Calculated properties

crystal, symmetry, system, method, result, observed
IrTiGe, P-62m, no spin, r2SCAN, density 11.37 g/cm³; cohesive energy 5.99 eV/atom; states at Fermi level 0.78 per eV per atom, -
ZnCuNi2, P4/mmm, -, r2SCAN, formation energy -0.1 eV per atom, -
La2CBr2, R-3m, -, r2SCAN, formation energy -1.4 eV per atom, -
Ca2H(BH4)3, C2, -, r2SCAN, magnetic moment 0.0 μB per atom, -
ditantalum silicide, Pnma, -, PBE, density 13.11 g/cm³; energy above competing phases 26 meV/atom; cohesive energy 7.48 eV/atom; states at Fermi level 0.35 per eV per atom, "Ta2Si (tetragonal, I4/mcm): density = 13.54 g/cm³ (X-ray density)"
GaAcO3, R-3c, -, HSE06, magnetic moment 0.0 μB per atom, -
Ta3SI4Br3, P3m1, -, r2SCAN+D3, exfoliation energy 22.5 meV/Å², -
SnGa2Ge2Te3, R3m, -, r2SCAN+rVV10, formation energy -0.3 eV per atom, -
Ni7Cu2Al5, R-3m, -, PBE, shear modulus 44.8 GPa; Young's modulus 123 GPa, -
ZnCsSbAs, P4/nmm, -, PBE, magnetic moment 0.0 μB per atom, -
lead bismuth oxybromide, P4/mmm, -, r2SCAN+rVV10, volume 20 Å³ per atom, -
K4Cu4Fe3S8, I222, -, r2SCAN, magnetic moment 0.2 μB per atom, -
Pt3Cr4Ge, P4/mmm, -, PBE, formation energy -0.3 eV per atom, -
sodium ferrite, I-42d, -, PBE, calculated band gap 1.6 eV, -
Mn2BO6C, P-1, -, r2SCAN, density 3.92 g/cm³; cohesive energy 5.74 eV/atom, -
NaClO4·H2O, Pna21, -, r2SCAN+rVV10, formation energy -0.8 eV per atom, "NaClO4(H2O) (monoclinic, C2/c): formation enthalpy = -678 kJ/mol (298 K)"
Be3ZrN3, P-6m2, -, r2SCAN, calculated least direct gap 0.78 eV, -
cesium tetrachlorocadmate, C2/m, -, PBE, volume 40 Å³ per atom, Cs2CdCl4 (I4/mmm): volume = 33.36 Å³/atom (diffraction)
Ni2LaB2, C2/c, -, r2SCAN, formation energy -0.5 eV per atom, -
NbSCl3, P-1, -, r2SCAN+rVV10, magnetic moment 0.0 μB per atom, -
MnKHO, Cmce, -, r2SCAN+rVV10, spin polarisation of a current along its best direction 0.0 %; largest altermagnetic splitting 0.00 eV; mean altermagnetic splitting 0.000 eV; lead of the best altermagnetic order over the best other -115.0 meV per magnetic atom, -
BeMnTi4Si2, I4/mcm, -, r2SCAN, volume 14 Å³ per atom, -
MnB2O4, C222_1, -, r2SCAN+U, magnetic moment 0.0 μB per atom, -
AsOCl3, P2_1/m, -, r2SCAN+D4, magnetic moment 0.0 μB per atom, -